DFT results

Ca4ZnO5 (I4/mmm, No. 139), uniaxial [001] strain of -1.5% by PET-MAD-S 1.6+D3(BJ) (machine-learned potential) → average volume per atom 12.7 Å3/atom
TaWMoP3 (P3m1), +4.5% uniaxial strain along [0001], other dimensions held by PBEsol → theoretical bandgap 0.00 eV
Zn2PCl (P3m1, No. 156), (0001)-plane biaxial strain: +1.5%, cell clamped out of plane by PBE+D3(BJ) → ⟨dNN⟩ 2.352 Å, shortest P nearest-neighbour distance 2.255 Å, longest P bond length in the first coordination shell 2.322 Å
6H-SiC (P63mc, No. 186), pressure 12 GPa, P63mc form 2 before optimization by revTPSS → average volume per atom 9.8 Å3/atom [lab value: SiC (6-layer polytype, P63mc) at ambient pressure: volume 10.36 Å³/atom (diffraction)]